Calculated properties

wurtz-stannite Li2CdGeS4
functional: optB88-vdW
a-axis lattice constant: 7.812 Å
cell parameter along the b axis: 6.825 Å
lattice constant c: 6.425 Å
lab value: a = 7.737, b = 6.85, c = 6.369 Å (296 K, diffraction, on the paper's own axes)

hübnerite (manganese tungsten oxide)
functional: r²SCAN0
a-axis lattice constant: 4.808 Å
cell parameter along the b axis: 5.743 Å
lattice constant c: 4.962 Å
lattice parameter β: 91.06 deg
lab value: a = 4.83, b = 5.76, c = 4.998 Å (300 K, neutron powder diffraction, on the paper's own axes)

NaIn(TeO3)2 in Pbca
functional: revPBE
a-axis lattice constant: 8.599 Å
cell parameter along the b axis: 14.034 Å
lattice constant c: 10.919 Å
lab value: a = 8.265, b = 13.568, c = 10.673 Å (298 K, diffraction, on the paper's own axes)

Ba3Tb2P4S16 in Pbcn
functional: r²SCAN+rVV10
a-axis lattice constant: 19.110 Å
cell parameter along the b axis: 10.255 Å
lattice constant c: 12.621 Å
lab value: a = 19.113, b = 10.261, c = 12.616 Å (293 K, diffraction, on the paper's own axes)

orthorhombic Na2ZnSn2S6 in Fdd2, no. 43
functional: r2SCAN
a-axis lattice constant: 13.058 Å
cell parameter along the b axis: 23.703 Å
lattice constant c: 7.329 Å
lab value: a = 12.951, b = 23.58, c = 7.285 Å (293 K, diffraction, on the paper's own axes)

B33 HfPt in Cmcm
functional: revPBE
a-axis lattice constant: 3.418 Å
cell parameter along the b axis: 10.407 Å
lattice constant c: 4.330 Å

La2Ti2O7 in P21
functional: r2SCAN
a-axis lattice constant: 7.784 Å
cell parameter along the b axis: 5.564 Å
lattice constant c: 13.078 Å
lattice parameter β: 98.57 deg
lab value: a = 7.81, b = 5.55, c = 13.02 Å (X-ray diffraction, on the paper's own axes)

monoclinic barium pentatitanate in P21/c, no. 14
functional: r2SCAN
a-axis lattice constant: 7.545 Å
cell parameter along the b axis: 14.091 Å
lattice constant c: 9.939 Å
lattice parameter β: 130.28 deg

full-Heusler Co2FeSi
functional: optB88-vdW
a-axis lattice constant: 5.622 Å
lab value: a = 5.636 Å

triclinic BaPd(IO3)4 in P1, no. 1
functional: vdW-DF2
a-axis lattice constant: 5.957 Å
cell parameter along the b axis: 7.567 Å
lattice constant c: 8.385 Å
α: 105.43 deg
lattice parameter β: 95.31 deg
angle between the a and b axes: 112.15 deg

bcc elemental tantalum
functional: OFR2
a-axis lattice constant: 3.285 Å
lab value: a = 3.3 Å (cubic)

Cr5Ge3 in I4/mcm
functional: PBE0
a-axis lattice constant: 10.042 Å
lattice constant c: 4.990 Å
lab value: a = 9.41, c = 4.78 Å (tetragonal)

delta-yttrium(II) hydride in Fm-3m, no. 225
functional: vdW-DF-cx
a-axis lattice constant: 5.160 Å
lab value: a = 5.205 Å (CaF2 type)

tetragonal thulium nickel borocarbide in I4/mmm, no. 139
functional: BEEF-vdW
a-axis lattice constant: 3.508 Å
lattice constant c: 10.514 Å
lab value: a = 3.49, c = 10.628 Å (5 K, 11B-enriched, neutron powder diffraction)

C15 LuFe2 in Fd-3m
functional: r²SCAN+rVV10
a-axis lattice constant: 7.177 Å
lab value: a = 7.217 Å (MgCu2 type)

A15 Mo3Ga in Pm-3n
functional: SCAN
a-axis lattice constant: 4.929 Å
lab value: a = 4.943 Å (β-W type)